DFT results

| compound | symmetry | case | theory | remark | result | lab value |
|---|---|---|---|---|---|---|
| Cs1 F6 Hf1 Na1 | Amm2 | - | HSE06 | - | formation energy -3.47 eV per atom | - |
| LiMgAlF6 | P312 | - | HSE06 | - | calculated least direct gap 10.07 eV; density 2.97 g/cm³ | - |
| Be1 C1 O3 | Pna2₁ | - | r²SCAN | - | density 2.28 g/cm³; cohesive energy 6.00 eV/atom | - |
| TlMoCl6 | R3 | - | r²SCAN+U+rVV10 | - | net magnetic moment 0.00 μB per atom | - |
| Eu2BN2I | R-3m | - | r²SCAN | - | formation energy -1.46 eV per atom | - |
| S4 Tl5 Y1 | P2/m | - | r²SCAN+rVV10 | - | formation energy -0.91 eV per atom | - |
| Li1 Mn3 Pt1 | P2₁2₁2₁ | - | r²SCAN | - | largest atomic moment 4.00 μB; magnetisation 0.00 T; size of the spin polarisation at Fermi level 0.0 %; lead of parallel spins over the best other order -184.9 meV per magnetic atom | - |
| Fe1 Na2 O3 | C2 | - | r²SCAN | the magnetic order is undecided | net magnetic moment 0.00 μB per atom | - |
| MnB | I41/amd | - | GGA-PBE | - | formation energy -0.47 eV per atom | MnB (orthorhombic, Pnma): formation enthalpy -75.3 kJ/mol (298.15 K) |
| Be2 Co1 Ti1 | R3̄m | - | r²SCAN | - | net magnetic moment 0.25 μB per atom | - |
| TiVSi | Pnma | - | r²SCAN | - | density 4.91 g/cm³; energy above competing phases -5 meV/atom; cohesive energy 5.39 eV/atom; states at Fermi level 0.60 per eV per atom | - |
| B1 F1 O3 Si1 | R3 | - | r²SCAN | - | electronic permittivity by r2SCAN 1.48 | - |
| CsAgH2 | I4/mcm | - | r²SCAN | - | electronic permittivity by r2SCAN 3.66 | - |
| Ag3 Er3 Sb4 | I4̄3d | - | r²SCAN | 4f moments left out | net magnetic moment 0.00 μB per atom | - |
| Bi1 Cl1 Pt1 Te1 | Pca2₁ | - | HSE06 | - | calculated least direct gap 0.96 eV | - |
| Co1 F4 K1 | P4/mbm | - | r²SCAN+U | - | calculated least direct gap 2.52 eV | - |
| C2 Ga1 Ta3 | P3̄m1 | - | r²SCAN | - | volume 13.2 Å³ per atom | - |
| orthorhombic perovskite BaCeO₃ | Pnma | - | r²SCAN | - | calculated band gap 2.17 eV | optical gap 3.1 eV (powder, onset of absorption edge, air-annealed, optical transmission) |
| Ni1 Si1 | I4/mcm | spin-restricted | r²SCAN | - | calculated band gap 0.00 eV | Ni1 Si1 (Pnma): band gap 0 eV (a metal, no gap) |
| Co3 U1 | Pm3̄m | - | r²SCAN | - | net magnetic moment 0.17 μB per atom | - |
| Fe1 P2 Zr2 | P3̄m1 | - | r²SCAN+rVV10 | - | density 6.21 g/cm³; energy above competing phases 72 meV/atom; cohesive energy 5.98 eV/atom; states at Fermi level 0.20 per eV per atom | - |
| Fe3 O6 Y1 | R3 | - | the learned potential PET-OMATPES, at its own relaxed structure and not DFT's | - | volume in a learned potential, at its own relaxed structure 11.07 Å³ per atom; formation energy in a learned potential, at its own relaxed structures -2.090 eV per atom; energy above rivals in a learned potential, at its own relaxed structures 64 meV per atom | - |
| Cl4 Pd1 Rb2 | I4/mmm | - | r²SCAN | - | volume 28.6 Å³ per atom | - |
| Cu1 Sc1 Se2 | P3m1 | - | r²SCAN | - | volume 20.9 Å³ per atom | - |